DFT results

ordered Sc0.5In0.5N in Pmmn / PET-MAD-S 1.6 (machine-learned potential) (remark: without LO-TO splitting) / ω_max(Γ) 594 cm^-1
hexagonal close-packed Mo / MACE-MPA-0 (machine-learned potential) (remark: without LO-TO splitting) / ω_max(Γ) 218 cm^-1
CaRb2H2Cl2 in P4/mmm / LDA (remark: without LO-TO splitting) / ω_max(Γ) 1132 cm^-1
PbCdSeTe in P3m1 / r2SCAN (remark: without LO-TO splitting) / ω_max(Γ) 167 cm^-1
GaS, sheet, +1.2% biaxial strain in its plane / PBE (remark: without LO-TO splitting) / ω_max(Γ) 349 cm^-1
TiHfPb2O6 in P4mm / SevenNet-0 (machine-learned potential) (remark: without LO-TO splitting) / ω_max(Γ) 737 cm^-1
GeSc2Te4 in I-4m2 / LDA (remark: without LO-TO splitting) / ω_max(Γ) 223 cm^-1
Ga6Se5S in Cm / MACE-MPA-0+D3(BJ) (machine-learned potential) (remark: without LO-TO splitting) / ω_max(Γ) 308 cm^-1
AlCuS2 in R-3m / PBE+D3(BJ) (remark: without LO-TO splitting) / ω_max(Γ) 487 cm^-1 [measured: AlCuS2 (I-42d): highest zone-centre phonon 446 cm⁻¹ (single crystal, 300 K, Raman scattering)]
Li3N in P6/mmm, -0.5% biaxial strain in the (0001) plane / AM05 (remark: without LO-TO splitting) / ω_max(Γ) 685 cm^-1
ordered Ga0.5Al0.5N in P3m1 / PET-MAD-S 1.6 (machine-learned potential) (remark: without LO-TO splitting) / ω_max(Γ) 778 cm^-1
Ga3InSc2N6 in Cm / PBE (remark: without LO-TO splitting) / ω_max(Γ) 642 cm^-1
MnFePtNi in Pmmm / SevenNet-l3i5 (machine-learned potential) (remark: without LO-TO splitting) / ω_max(Γ) 230 cm^-1
AlPtCoTi in Pmmm / revPBE (remark: without LO-TO splitting) / ω_max(Γ) 327 cm^-1
hcp La in P6_3/mmc / LDA (remark: without LO-TO splitting) / ω_max(Γ) 87 cm^-1
MoW2NbSi8 in P2/m / PET-MAD-S 1.6 (machine-learned potential) (remark: without LO-TO splitting) / ω_max(Γ) 416 cm^-1
SiGe in Imm2 / GFN1-xTB (tight binding) (remark: without LO-TO splitting) / ω_max(Γ) 378 cm^-1 [measured: Si0.5Ge0.5 (diamond-type random alloy, Fd-3m): highest zone-centre phonon 490 cm⁻¹ (film, 300 K, Raman scattering)]
MnAgKS2 in I-4m2 / PBEsol (remark: not the ground state; without LO-TO splitting) / ω_max(Γ) 265 cm^-1
ZrSi5N8 in Pm / PET-MAD-S 1.6 (machine-learned potential) (remark: without LO-TO splitting) / ω_max(Γ) 1130 cm^-1
NbScO4 in P-4m2, 9 GPa / PET-OMat-S (machine-learned potential) (remark: without LO-TO splitting) / ω_max(Γ) 665 cm^-1
BAlAsSb in P3m1 / PBE+D4 (remark: without LO-TO splitting) / ω_max(Γ) 588 cm^-1
zinc-blende CdTe in F-43m / PET-MAD-S 1.6+D3(BJ) (machine-learned potential) (remark: without LO-TO splitting) / ω_max(Γ) 138 cm^-1 [measured: highest zone-centre phonon 141 cm⁻¹ (Raman scattering)]
ordered Sn0.5Ge0.5 in P6_3mc, +1.6% axial strain in the [11-20] direction / PBE (remark: without LO-TO splitting) / ω_max(Γ) 220 cm^-1
AlTi3 in P6_3/mmc / LDA (remark: without LO-TO splitting) / ω_max(Γ) 331 cm^-1